First-principles data

* VSCl (C2/m): HSE06+D3 mean atomic volume 19 Å^3/atom
* CaMgP2O7 (P-1): r²SCAN+U mean atomic volume 11 Å^3/atom
* anhydrous beryllium sulfate (I-4): r²SCAN mean atomic volume 12 Å^3/atom [experimental value: volume 11.59 Å³/atom (diffraction)]
* Bi7GaGe8Te20 (P3m1): DFT-LDA mean atomic volume 29 Å^3/atom
* Mn4Fe3In2 (P-1): r²SCAN mean atomic volume 15 Å^3/atom
* Ruddlesden-Popper Sr3Cr2O7 (I4/mmm): HSE mean atomic volume 12 Å^3/atom
* strontium yttrium tantalate (P21/c): HSE mean atomic volume 14 Å^3/atom [experimental value: volume 14.04 Å³/atom (293 K, diffraction)]
* zinc borate phosphate (Pna21): r²SCAN mean atomic volume 11 Å^3/atom [experimental value: Zn3(BO3)(PO4) (Cm): volume 10.90 Å³/atom (diffraction)]
* Pt7Ga (Fm-3m): r²SCAN mean atomic volume 15 Å^3/atom
* NdZnGa3 (I-4m2): r²SCAN mean atomic volume 19 Å^3/atom
* Ba8Ca7La8Bi8ZnO48 (C2/m): HSE mean atomic volume 15 Å^3/atom
* Pt3Ru(SO4)4 (P-1): r²SCAN mean atomic volume 15 Å^3/atom
* ordered Sn0.5Ge0.5S (Pmc21): optB86b-vdW mean atomic volume 23 Å^3/atom
* ZnSn7(SCN)8F8 (Cm): r²SCAN+rVV10 mean atomic volume 19 Å^3/atom
* LiCa24Mg7O32 (Fmmm): r²SCAN0 mean atomic volume 13 Å^3/atom
* Cs3Ag2F6 (C2/c): HSE06+D3 mean atomic volume 21 Å^3/atom